GGA-PBE run on RuMoRbAs₂ (I-4m2, tetragonal) finished: D(E) averaged from about 0.2 eV below to about 0.2 eV above E_F = 0.604 states/eV per atom
vdW-DF-C09 run on Zr4Al3C6 (P63/mmc) finished: D(E) averaged from about 0.4 eV below to about 0.4 eV above E_F = 0.097 states/eV per atom
r²SCAN run on Ni₂CoRuSi₈ (Cmmm, orthorhombic), +2.25% biaxial strain parallel to (001) finished: D(E) averaged from about 0.4 eV below to about 0.4 eV above E_F = 0.246 states/eV per atom, energy relative to the unstrained structure = 11.60 meV per atom, average of the two in-plane principal stresses (tension taken as positive) = 5.818 GPa
GGA-PBEsol run on HfNbO4 (P-4m2), -4.5% uniaxial strain along [100], other dimensions held finished: mean nearest-neighbour distance = 2.039 angstrom, min. O–1NN distance = 2.021 angstrom, longest O bond length in the first coordination shell = 2.593 angstrom
SevenNet-l3i5 (machine-learned potential) run on ordered SnS₀.₈Se₀.₂ (C2/m, monoclinic) finished: lowest zone-center optical phonon frequency (negative if imaginary) = -69.33 cm^-1
BLYP run on corundum V₂O₃ (R-3c, rhombohedral), under 2 GPa pressure finished: net magnetization = 0.45 Bohr magnetons per atom
GLLB-SC run on HfTiS2Se2 (C2), on the lattice of HfSnS2Se2 finished: calculated energy gap = 2.57 eV
PET-OMat-S (machine-learned potential) run on Mn2NiPdSb2 (R3m) finished: elastic modulus C44 = 40.95 GPa, Poisson's ratio (Voigt–Reuss–Hill average) = 0.328, longitudinal wave speed c_L in a polycrystal = 4.568 km s⁻¹, polycrystalline shear wave velocity = 2.312 km s⁻¹, Debye temperature (elastic) = 291.0 K
LDA run on ordered W₀.₅Mo₀.₅Te₂ (P-6m2, hexagonal) finished: average electron effective mass = 0.46 m_e
MACE-MPA-0 (machine-learned potential) run on Mo₂Hf₂CN (Cmmm, orthorhombic) (remark: without LO-TO splitting) finished: top zone-centre optical mode = 602 cm^-1
GGA-PBEsol run on CrLaGe₂ (Cmcm, orthorhombic) finished: ρ_calc = 6.733 g cm⁻³, mean nearest-neighbour distance = 2.663 angstrom, cell parameter a = 4.432 angstrom, unit-cell edge length b = 17.00 angstrom, c = 4.401 angstrom, mean La-site bond distance (CN = 15) = 3.349 angstrom
vdW-DF-C09 run on SnTiCa₂O₆ (Fm-3m, cubic) finished: calculated direct band gap = 3.241 eV
BLYP run on SnSi₂O₆ (C222, orthorhombic) finished: mean atomic volume = 16.9 Å^3/atom
GGA-PBEsol run on delafossite RhCuO₂, ε_[1-100] = +1.6%, uniaxial (remark: doubtful) finished: direction-averaged hole mass m_h (harmonic mean) = 1.829 m_e
PET-OMAD-S (machine-learned potential) run on GaIn₂Sc₃N₆ (C2/m, monoclinic) finished: lowest zone-center optical phonon frequency (negative if imaginary) = 57.41 cm^-1
GGA-PBEsol run on ZnSe (Fm-3m) finished: mean atomic volume = 18.4 Å^3/atom; vs lab value: ZnSe (F-43m): volume = 22.55 Å³/atom (diffraction)